Calculated properties

We ran DFT (PBEsol) on AlLaO$_{3}$ [Imma] (lattice fixed to that of LaVO$_{3}$) and found that its elastic Debye temperature is 556.4 K.
We ran PET-OMat-S (machine-learned potential) on C$_{2}$TaTi$_{5}$ [Pm] (remark: without LO-TO splitting) and found that its top optical phonon is 685 cm⁻¹.
We ran r2SCAN meta-GGA on UAsTe [P4/nmm] and found that its transverse speed of sound in a polycrystal is 2.055 km/s and its elastic Debye temperature is 228.8 K.
When Mg$_{2}$N$_{4}$SiTi [Pmc2$_{1}$] is calculated with DFT (PBEsol) (remark: doubtful), the hole mass (harmonic mean over directions) is 1.180 m_e.
When ordered Ge$_{0.75}$Si$_{0.25}$ [P2$_{1}$/m] (biaxially strained by -2% in the (001) plane) is calculated with GFN1-xTB (tight binding), the energy relative to the unstrained cell is 8.380 meV/atom and the mean in-plane stress, positive in tension is -2.819 GPa.
We ran TM on CMo$_{3}$N$_{3}$Nb [Amm2] and found that its calculated band gap is 0.00 eV.
When Au$_{3}$Sn [Pmmn] is calculated with DFT (PBEsol), the density of states within about 0.2 eV of the Fermi level is 0.258 states/eV per atom.
When MnP-type AsMo is calculated with r2SCAN meta-GGA, the density of states within about 0.2 eV of the Fermi level is 0.540 states/eV per atom.
We ran DFT (PBEsol) on Cd$_{3}$Hg$_{5}$Se$_{4}$Te$_{4}$ [R3m] and found that its energy of formation is -0.26 eV per atom.
We ran DFT (PBEsol) on ST12 Ge (biaxially strained by +0.5% in the (001) plane) and found that its volume is 20.6 Å³ per atom. As measured, unstrained Ge (P43212) has a volume of 20.45 Å³/atom (diffraction).
We ran HSE06 hybrid DFT on OV [R$\bar{3}$m] (initially R$\bar{3}$m) and found that its volume is 8.5 Å³ per atom. Experiment gives OV (Fm-3m) a volume of 8.57 Å³/atom (diffraction).
When Al$_{5}$CoNiTi$_{4}$ [Pm] (biaxially strained by -1% in the (010) plane) is calculated with TM, the calculated band gap is 0.00 eV.